Rb₂Li₂ZrS₄ (C222, #21), C222 order with 50% unlike pairs
functional: DFT-PBEsol
volumetric mass density: 2.981 g cm⁻³
mean distance to the closest neighbouring atom: 2.634 Å

Ti₆ZnSn (P4/mmm, #123)
functional: DFT-r2SCAN
density of electronic states g(E) within roughly 0.2 eV on either side of the Fermi level: 1.018 states/eV per atom

Ag2YGaGeO6 (C2)
functional: DFT-PBEsol
optical absorption threshold at 10 per micron: 3.660 eV
power reflection coefficient at 589 nm: 15.25 %
refractive index at 589 nm: 2.282
imaginary part of the refractive index at 589 nm: 0.008
refractive index at 193 nm: 1.841
imaginary part of the refractive index at 193 nm: 1.048

PbCrF₄ (C2/m, #12)
functional: SevenNet-0 (machine-learned potential)
mean atomic volume: 16.5 Å^3/atom

MnFe₂Pt₂Ni₅ (P4mm, #99), -3.6% uniaxial strain along [001]
functional: DFT-PBEsol
mean transverse normal strain: 1.646 %

LaIrSbO₆ (P312, #149)
functional: optB88-vdW
density of electronic states g(E) within roughly 0.4 eV on either side of the Fermi level: 0.504 states/eV per atom
near-EF spin polarization: -37.79 %
highest spin magnetic moment among all atomic sites: 0.583 Bohr magnetons

MoReS₄ (P2₁/m, #11), at 4 GPa
functional: rev-vdW-DF2
mean atomic volume: 16.9 Å^3/atom

BaSbAs₂ (C2/m, #12), at 4 GPa
functional: SG4
mean atomic volume: 25.9 Å^3/atom

Pt₂Co₅Ni₃ (P3m1, #156)
functional: WC
density of electronic states g(E) within roughly 0.2 eV on either side of the Fermi level: 1.083 states/eV per atom
near-EF spin polarization: -69.49 %
highest spin magnetic moment among all atomic sites: 1.862 Bohr magnetons

Mo₂Ni₇ (C2/m, #12)
functional: DFT-PBEsol
remark: doubtful: it relaxed to a cell whose proportions differ from the given one's by over 8%
ΔEf: -0.04 eV per atom

Fe2Ni7 (P-62m), -2.4% biaxial strain in the (10-10) plane
functional: DFT-PBEsol
density of electronic states g(E) within roughly 0.2 eV on either side of the Fermi level: 0.917 states/eV per atom
near-EF spin polarization: -52.01 %
highest spin magnetic moment among all atomic sites: 2.576 Bohr magnetons
elastic strain energy: 16.67 meV per atom
⟨σ∥⟩ (tension positive): -10.94 GPa

Li₄Pb₂S₅O (Cm, #8), on the lattice of Li4Ge2S5O
functional: DFT-HSE06
mean distance to the closest neighbouring atom: 2.162 Å
mean Pb-site bond distance (CN = 4): 2.361 Å

C7H6ClNO2 (P-1), at 6 GPa
functional: HSE06+D3
lattice parameter along the a axis: 3.404 Å
lattice constant b: 5.245 Å
c lattice constant: 16.21 Å
volumetric mass density: 2.001 g cm⁻³
mean distance to the closest neighbouring atom: 1.192 Å
shortest bond length from H to its first coordination sphere: 1.075 Å
measured: C7H6ClNO2 (P-1): a = 3.872, b = 5.807, c = 17.372 Å (single crystal, 293 K, single-crystal X-ray diffraction, on the paper's own axes)

Pb2Cd2SSe3 (Cm)
functional: MACE-MPA-0 (machine-learned potential)
lowest zone-center optical phonon frequency (negative if imaginary): 40.36 cm-1

MgPd₆Ga (P4/mmm, #123)
functional: r2SCAN+D3(BJ)-ATM
ΔEf: -0.46 eV per atom

Sr₂UCu₂S₅ (C2/m, #12), +1% uniaxial strain along [001]
functional: DFT-r2SCAN
highest spin magnetic moment among all atomic sites: 2.086 Bohr magnetons

Ga₅Sb₂AsTe₃ (Pmm2, #25)
functional: DFT-PBEsol
K0: 38 GPa

MnFe (C2/m)
functional: DFT-PBEsol
mean atomic volume: 10.0 Å^3/atom

Ru₂Pt₂PdMn₂Ni (C2/m, #12)
functional: PET-OMat-S (machine-learned potential)
ΔEf: -0.06 eV per atom

β-titanium
functional: vdW-DF2
density of electronic states g(E) within roughly 0.2 eV on either side of the Fermi level: 2.414 states/eV per atom
average Fermi velocity: 2.871 10⁵ m/s

Zr₄S₂Se₅Te (P3m1, #156), +1.5% biaxial strain in the (0001) plane, other dimensions held
functional: MS-B86bl
remark: doubtful
density of electronic states g(E) within roughly 0.4 eV on either side of the Fermi level: 0.231 states/eV per atom

WC (tungsten carbide) (P6₃/mmc, #194)
functional: RPA@r2SCAN
energy relative to the WC-type phase: 222.2 meV per atom

Cs₂YScO₄ (P3̄m1, #164)
functional: DFT-HSE06
volumetric mass density: 5.581 g cm⁻³
mean distance to the closest neighbouring atom: 2.453 Å
lattice parameter along the a axis: 3.433 Å
c lattice constant: 13.52 Å
mean O-site bond distance (CN = 3): 2.260 Å

Sc₃Ni (Cmcm, #63), -1.5% biaxial strain in the (001) plane
functional: DFT-r2SCAN
maximum first-shell bond length around scandium: 2.607 Å
lattice strain perpendicular to the (001) planes: 1.400 %

LuScSe₂ (P3̄m1, #164)
functional: rMS-RPBEl
ΔEf: -1.55 eV per atom

3R graphite (carbon), -1.5% uniaxial strain along [11-20]
functional: r2SCAN+rVV10
c lattice constant: 10.01 Å
volumetric mass density: 2.315 g cm⁻³
mean distance to the closest neighbouring atom: 1.406 Å
shortest bond length from C to its first coordination sphere: 1.406 Å
maximum first-shell bond length around carbon: 1.419 Å
mean transverse normal strain: 0.043 %
measured: unstrained C (graphite β, rhombohedral, R-3m): a = 2.461, c = 10.064 Å (298 K); unstrained C (phase not stated): density 2.25 g/cm³

CdZn₃S₂Se₂ (Pmm2, #25)
functional: DFT-r2SCAN
electron effective mass m*: 0.15 m_0

wurtzite zinc telluride, -1.6% biaxial strain in the (10-10) plane
functional: DFT-r2SCAN
calculated bandgap energy: 1.83 eV
measured: ZnTe (P63mc): band gap 2.3 eV (nanostructure, micro-photoluminescence of single nanowires at room temperature)

Ca₂Ni₆SnC (R3̄m, #166), +2.4% biaxial strain in the (0001) plane
functional: SevenNet-0 (machine-learned potential)
elastic strain energy: 5.336 meV per atom
⟨σ∥⟩ (tension positive): 2.201 GPa

Na₂MnSiSe₄ (P4̄, #81), +1% biaxial strain in the (100) plane
functional: DFT-PBEsol
magnetization M: 0.00 μB/atom

Mn₅ZnGa₄ (P4/mmm, #123), +0.8% biaxial strain in the (001) plane
functional: DFT-PBEsol
calculated bandgap energy: 0.00 eV

Zr₂CoPtCu₂In₂ (P4̄m2, #115)
functional: DFT (LDA)
magnetization M: 0.00 μB/atom